At the rev-vdW-DF2 level, the (001) surface of β-Ga2O3 in C2/m (16.8 Å film) (remark: doubtful: it includes the strain energy of another functional's geometry) shows a surface energy per unit area of 1.43 J/m2.
According to GGA-PBE, V_C⁰ (next to 6 Ta) in C2 Ta1 Ti1 in #166 (32-atom host supercell) has an electronic DOS in a window of about ±0.4 eV centered on the Fermi energy of 0.289 states/eV per atom.
According to LDA, the (001) surface of TlI in Fm-3m (14.2 Å film) (remark: doubtful: it includes the strain energy of another functional's geometry) has a surface energy per unit area of 0.13 J/m2.
At the GGA-PBEsol level, the (110) surface of NbAs in I41md (6.1 Å film) shows a surface energy per unit area of 2.13 J/m2.
At the GGA-PBEsol level, cristobalite-type GeO2 (001) in #92 (12.6 Å thin film) shows an E_vac − E_VBM of 8.07 eV.
Measurements on SiO2 (amorphous) find a mean surface energy of 0.259 J/m² (296 K, heat of solution). At the GGA-PBE level, the (100) surface of α-cristobalite SiO2 in P41212 (10.1 Å film) (remark: doubtful: it includes the strain energy of another functional's geometry) shows a surface energy per unit area of 1.97 J/m2.
According to optB88-vdW, ScSbSeTe2 in R3m (remark: doubtful: so small a gap may close between the k-points) has a calculated bandgap energy of 0.08 eV.
According to r²SCAN, F_O (site 5 of 5) in Al2 Ge1 O7 Si1 in #8 (doped with 3.57% fluorine) has a total magnetic moment per cell of 1 Bohr magnetons.
When Hf1 O4 Si1 (I41/amd) is measured, the formation enthalpy is -2050 kJ/mol (powder, 298 K, drop solution calorimetry). According to GGA-PBE, Hf1 O4 Si1 in #14 (remark: doubtful: it includes the strain energy of another functional's geometry) has a heat of formation of -2.95 eV atom⁻¹.
According to r²SCAN, Al1 As4 Ga7 Sb4 in #6 has a mixing enthalpy with respect to R3m Ga2AsSb and R3m Al2AsSb of -4.346 meV per atom.
At the PET-OMAD-S (machine-learned potential) level, V_Zr⁰ in N3 Ti1 Zr2 in #139 (30-atom host supercell, chemical potentials taken from the elemental phases) shows an E_f of 3.67 eV.
According to RPBE, Mg1 O2 Zn1 (010) in #12 (7.5 Å thin film) has a CBM depth below vacuum of 3.14 eV.
At the LAK level, Se_i⁰ in S2 Se2 Si1 Sn1 in #6 (24-atom host supercell) shows a calculated widest band gap in the vicinity of the Fermi level of 0.778 eV and a calculated energy of the lowest unoccupied state relative to the highest occupied state of 0.778 eV.
Experimentally, As3 Ga4 P1 (alloy, F-43m) has a band gap of 1.72 eV (film, photoluminescence). At the HSE06@PBE level, As3 Ga4 P1 in #215 shows a calculated widest band gap in the vicinity of the Fermi level of 1.592 eV and a calculated energy of the lowest unoccupied state relative to the highest occupied state of 1.592 eV.
In the lab, Sn (I41/amd) shows a volume of 27.05 Å³/atom (diffraction). At the SevenNet-0 (machine-learned potential) level, β-Sn in #141 shows a mean atomic volume of 28.8 Å^3/atom.
At the HSE06@PBE level, Al1 As2 Ga3 P2 (010) in #8 (3.9 Å thin film) shows a calculated smallest valence-to-conduction band gap at the same k-point of 2.669 eV.
At the revTPSS level, O_N in C1 Hf1 N1 Ti1 in #160 (doped with 14.3% oxygen) shows an electronic DOS in a window of about ±0.4 eV centered on the Fermi energy of 0.300 states/eV per atom.
At the GGA-PBE level, an isolated sheet of Se1 Sn1 Te1 shows an average nearest-neighbor distance of 2.814 Å, a vertical distance between the top and bottom atoms of 3.600 Å, a unit cell dimension a of 6.945 Å, a cell parameter along the b axis of 12.02 Å, an average distance from Te to its 3 nearest neighbors of 2.956 Å and an average distance from Se to its 3 nearest neighbors of 2.769 Å.
In the lab, O4 Si1 Zr1 (zircon, I41/amd) shows a density of 4.69 g/cm³ (single crystal). At the GGA-PBEsol level, O4 Si1 Zr1 in #119 shows a unit cell dimension a of 3.718 Å, a c of 9.886 Å, a density ρ of 4.455 g cm⁻³, an average nearest-neighbor distance of 1.831 Å and a minimum atomic pair distance r_min of 1.742 Å.
At the SevenNet-0 (machine-learned potential) level, fluorite-type NiSi2 (110) (7.7 Å thin film) shows a surface energy per unit area of 0.86 J/m2.
According to r²SCAN+rVV10, a (001) film of Fe3Ni2 (about 13 Å thick ({100} on the underlying tetragonal axes), with Pt for the outermost Ni) has a net magnetization of 1.96 μ_B/atom.
At the PBE+D3(BJ) level, an isolated sheet of Mo1 S4 V1 in #51 (2L) shows a work function φ of 5.94 eV.
According to r²SCAN+D3(BJ), a sheet of 3R-WS2 in R3m (1 layer) has a CBM depth below vacuum of 3.93 eV.
According to GGA-PBEsol, Co1 Te2 (010) in #58 (9.3 Å thin film) has a work function φ of 4.78 eV.